Simulation summary

We ran r²SCAN on Ag₂HgGeS₄ (I4̄) and found that its calculated density is 5.520 g/cm^3, its average nearest-neighbor distance is 2.357 Å, its cell parameter a is 5.804 Å, its c-axis lattice parameter is 11.03 Å and its ⟨d⟩ from the S site to its 4 NNs is 2.479 Å. Experiment gives Ag2HgGeS4 (orthorhombic) a density of 5.629 g/cm³ (X-ray density). We ran LAK on copper(I) selenide (Pn3̄m) and found that its mean atomic volume is 24.5 Å³/atom. In experiments on Cu2Se (F-43m), the volume is 16.60 Å³/atom (diffraction).